With a hydrogen-like model (on r2SCAN+rVV10's band mass), we obtain for interstitial boron (B_i) in cubic HgCd3S4 (space group #215) (remark: a hydrogen-like estimate) a donor level below the CBM of 0.01 eV.
With r2SCAN+rVV10, we obtain for a neutral selenium monovacancy (VSe) in rhombohedral TlBiSe2 (space group #166) (in the selenium-rich limit) a defect formation enthalpy ΔHf of 2.06 eV.
With r²SCAN, we obtain for rhombohedral Ca3Ni6SiB2 (space group #166) a net spin moment of 0.00 μ_B/atom.
Calculations on trigonal NpRh3Zn2 (space group #164) with r²SCAN yield a D_calc of 12.12 g/cm³, an E_compound − E_competing phases of -9 meV per atom, a crystal binding energy relative to isolated atoms of 4.52 eV per atom and a density of states at the Fermi energy of 0.48 per eV per atom.
With r²SCAN, we obtain for double perovskite Ba2InNbO6 a modulus of elasticity in shear of 87 GPa and an E-modulus of 221 GPa.
Calculations on tetragonal Zr4CuSi (space group #124) with r²SCAN (remark: the magnetic order is undecided) yield a net spin moment of 0.11 μ_B/atom.
Calculations on CsCuPdSe5 (space group P21/m) with r2SCAN+rVV10 yield an average volume per atom of 26.4 A^3/atom.
Calculations on monoclinic Hg5Se (space group #12) with r2SCAN+rVV10 yield an average volume per atom of 25.1 A^3/atom.
With HSE06+D3, we obtain for PtAsS (space group Pbcn) a computed energy gap of 2.06 eV.
With a hybrid's calculation of manganese's light (HSE06 ΔSCF on r2SCAN+U's structure, scaled to measurement), we obtain for MgZnSnO4 (space group Imma) a Mn²⁺ emission energy of 2.454 eV.
With r2SCAN+rVV10, we obtain for monoclinic Ga3AsTe2Se (space group #8) a computed energy gap of 0.94 eV.
Calculations on trigonal Ga2Sb2Te5 (space group #164) with LDA yield a net spin moment of 0.00 μ_B/atom.
With the study of adsorption in BEEF-vdW (on RPBE's structures), we obtain for a (10-12) slab of trigonal Ti3CN2 (space group #164) (slab: large) a Bayesian error estimate σ for the adsorption energy of hydrogen (BEEF-vdW) of 0.11 eV.
With r²SCAN, we obtain for orthorhombic La2CuSi3 (space group #69) a modulus of elasticity in shear of 69 GPa and an E-modulus of 166 GPa.
With r2SCAN+rVV10, we obtain for rhombohedral Ac2SnTe (space group #166) (non-spin-polarized) a formation energy of -1.39 eV per atom.
With the study of doping limits (r2SCAN+rVV10, against HSE06's band edges), we obtain for tetragonal Hg4BeSe5 (space group #82) an n-type Fermi-level pinning position below the conduction band edge of -0.52 eV.
Calculations on cubic AlV2O4 (space group #227) with r²SCAN yield a net spin moment of 0.00 μ_B/atom.
Calculations on Hf3SnN (space group Cmcm) with HSE yield a computed energy gap of 0.00 eV.
Calculations on Ag8Mg16InAl7Te32 (space group I-42m) with HSEsol yield a net spin moment of 0.00 μ_B/atom.
With r2SCANh, we obtain for triclinic Zn16Ge15SiAs8P24 (space group #1) a net spin moment of 0.00 μ_B/atom.
Calculations on a (100) slab of monoclinic LiYb2Cl5 (space group #15) with r2SCAN+rVV10 (remark: perhaps lowered by a distortion) yield a surface energy of 0.65 J/m2.
With a search for hops corrected in HSE06 (with a learned potential, which alone relaxed some or all structures), we obtain for orthorhombic perovskite PrGaO3 (ion: Cu, by: interstitial, directions: 1) a HSE06 diffusion barrier for interstitial copper along the most favourable path of 0.531 eV.
With r²SCAN, we obtain for a (101) slab of orthorhombic Ca2Ni3Si5 (space group #72) (non-spin-polarized) a WF of 3.91 eV.
With r²SCAN, we obtain for tetragonal MnGaGe (space group #129) a modulus of elasticity in shear of 43 GPa and an E-modulus of 108 GPa.
Calculations on triclinic MgVO3 (space group #2) with r2SCAN+U yield a maximum local magnetic moment of 0.74 μB, a saturation magnetization of 0.00 T and a lowest energy among non-FM spin configurations, referenced to FM of -4 meV per magnetic atom.
With RPBE, we obtain for a (110) slab of C11b Zr2Pd (slab: large) an E_ads(O) from RPBE of -2.80 eV, a CO adsorption energy (RPBE) of -3.09 eV and an E_ads(O) − E_ads(CO) (RPBE) of 0.296 eV.
Calculations on the (10-10) surface of Hf2AlN MAX phase (space group P63/mmc) with GGA-PBEsol yield a WF of 3.82 eV.
With r²SCAN, we obtain for a (210) slab of tetragonal SrMg9Zn2 (space group #141) (remark: on (210), next to Mg and Sr) a r2SCAN E_act for H2_ads dissociation of 0.47 eV, a r²SCAN barrier height Eb for dissociative chemisorption of gaseous H2 of 0.384 eV, a final-state energy for H2 dissociation onto adjacent sites (r2SCAN) of -0.86 eV and a r2SCAN saddle-point energy for H2 dissociation of 0.38 eV.
Calculations on monoclinic Cu2HfSe3 (space group #12) with an optimally tuned hybrid (PBE-based, with a spin-orbit correction) yield a computed direct–fundamental bandgap difference (optimally tuned hybrid functional) of 0.26 eV.
With band alignment (HSE06, as a correction to r2SCAN), we obtain for the (110) surface of cubic LaAlO3 (space group Pm-3m) (remark: about 1.5 eV more on a face of like energy; the crystal distorts in a learned potential) an electron barrier height Φe from cubic SiC calculated with HSE06 of 1.80 eV.
Calculations on SrMg8Cd23Se32 (space group P-42m) with HSEsol yield a net spin moment of 0.00 μ_B/atom.
Calculations on tetragonal CrPd6Te2 (space group #107) with r²SCAN yield an average volume per atom of 18.4 A^3/atom.